- C15 YCo2, ε_biax = -0.8% in the (111) plane: PBEsol+DMFT largest persistent d-electron local moment in the paramagnet 0.337 Bohr magnetons, largest instantaneous d-shell magnetic moment 1.482 Bohr magnetons, quasiparticle mass enhancement 1/Z 1.611
- cadmium(II) sulfide (P63mc): PBEsol+D3 hole effective mass (harmonic mean over directions) 0.297 m₀; vs measured: CdS (wurtzite, P63mc): hole mass 0.8 m_e
- In4NAsBi2 (P3m1): PET-OMat-S (machine-learned potential) volume 30.7 Å^3/atom
- Cs2GeCl5Br (I4mm): r2SCAN+D3(BJ) electron effective mass m* 0.62 m₀
- Nb4O5 (P42/nmc), ε_biax = -1.6% in the (110) plane: r2SCAN unit-cell parameter a 6.650 Å, cell parameter along the c axis 4.734 Å, density ρ 7.168 g cm⁻³, avg. NN distance rNN 2.080 Å, minimum first-shell coordination distance d_min of O 2.064 Å, d_max from O to its first coordination shell 2.191 Å; vs measured: unstrained Nb4O5 (P42/nmc): a = 6.651, c = 4.814 Å (diffraction)
- CaMg2CdSe4 (Fmmm): SCAN+rVV10 calculated band gap 1.57 eV
- Cu7AuIn (Imm2): TM DOS within ~0.2 eV of EF 0.304 states/eV per atom
- HfNb2N (P4/nmm): HSE06 c44 51.40 GPa, Hill-averaged Poisson ratio 0.355, longitudinal acoustic velocity (polycrystalline average) 5.376 km/s, S-wave velocity of the polycrystalline material 2.549 km/s, Debye characteristic temperature from elastic data 346.0 K
- Hf3NbO8 (Cmmm), +3% uniaxial strain along [010]: PET-MAD-S 1.6 (machine-learned potential) volume 10.9 Å^3/atom
- TiFe2Zn (P4/mmm): PBEsol (remark: doubtful; without LO-TO splitting) highest Γ-point phonon frequency 284 cm^-1
- Ca3ScAu4 (P4/mmm), ε_biax = -1.5% in the (001) plane: PBEsol (remark: doubtful) strain energy 2.717 meV per atom
- Cr3SnN (Pm-3m): r2SCAN DOS within ~0.4 eV of EF 0.546 states/eV per atom, largest local magnetic moment (spin contribution) 2.861 Bohr magnetons
- Y2Ag2MgGa2 (P1), Cm ordered phase: PBEsol DOS within ~0.4 eV of EF 0.571 states/eV per atom, total energy with respect to the C2/m-ordered phase 36.10 meV per atom
- Co4Pt5Zn (P4/mmm): PBEsol unit-cell parameter a 2.684 Å, cell parameter along the c axis 18.24 Å, density ρ 16.14 g cm⁻³, avg. NN distance rNN 2.621 Å
- Ca2V2Ni11Pd (I4/mmm): SevenNet-0 (machine-learned potential) Hill-averaged shear modulus GH 36.06 GPa, E_VRH 99.15 GPa, c11 181.0 GPa, c12 76.84 GPa, c13 126.3 GPa, c33 192.4 GPa
- ZrPtS4 (P-1): rVV10 volume 21.6 Å^3/atom
- CoCu2Al4 (C2/m): EAM (force field) (remark: doubtful: it relaxed to a cell whose proportions differ from the given one's by over 8%) Hill-averaged shear modulus GH 35.93 GPa, E_VRH 96.13 GPa, Hill-averaged Poisson ratio 0.338, longitudinal acoustic velocity (polycrystalline average) 5.541 km/s, S-wave velocity of the polycrystalline material 2.742 km/s, Debye characteristic temperature from elastic data 375.0 K
- LuIn3C3 (P63/mmc): SG4 (remark: doubtful: the gap is so narrow that the bands may be inverted) hole effective mass (harmonic mean over directions) 0.122 m₀
- half-Heusler UPtSn: HSE03 net magnetic moment μ 0.70 Bohr magnetons per atom
- Pd3Ni3Ag2AuIn6 (R3): TM DOS within ~0.4 eV of EF 0.502 states/eV per atom
- MgCd2ZnSe4 (P-42m): GAM volume 28.7 Å^3/atom
- RbNa2MnO4 (I-4): rMS-RPBEl (remark: doubtful) hole effective mass (harmonic mean over directions) 4.635 m₀
- Nb2TiWC4 (P3m1): vdW-DF3-opt2 formation energy -0.11 eV per atom
- C7H4NiO2S7 (C2/c), under an applied pressure of 4 GPa: rVV10 (remark: without LO-TO splitting) highest Γ-point phonon frequency 3069 cm^-1
- SnHf2S2Se4 (P3m1): rev-vdW-DF2 volume 24.3 Å^3/atom
- Hf4ZrSe10, sheet, +0.75% equibiaxial in-plane strain: HISS+SOC electron affinity (EA) 4.81 eV
- CaMnF6 (P312): SCAN net magnetic moment μ 0.38 Bohr magnetons per atom
- PbSO3 (P21/m): r2SCAN unit-cell parameter a 4.506 Å, cell length b 5.341 Å, cell parameter along the c axis 6.353 Å, density ρ 6.490 g cm⁻³, avg. NN distance rNN 1.742 Å, lattice parameter β (conventional cell) 106.0 °; vs measured: a = 4.505, b = 5.333, c = 6.405 Å (X-ray diffraction, on the paper's own axes), density 6.4 g/cm³ (scotlandite, monoclinic, calculated from X-ray cell)
- Au2In2Te3S (C2): PET-OMAD-S (machine-learned potential) volume 29.6 Å^3/atom
- HfSi5N8 (I-4): PBEsol calculated lowest direct bandgap 3.389 eV
- FeIr2Ga3 (P4/mmm), on the lattice of FeCo2Ga3: PBEsol DOS within ~0.2 eV of EF 0.282 states/eV per atom, Hill-averaged shear modulus GH 166.1 GPa, E_VRH 438.4 GPa, c11 598.3 GPa, c12 304.4 GPa, c13 311.8 GPa
- GeMg3O4 (R-3m): MS-PBEl (remark: doubtful: it includes the strain energy of another functional's geometry) formation energy -2.10 eV per atom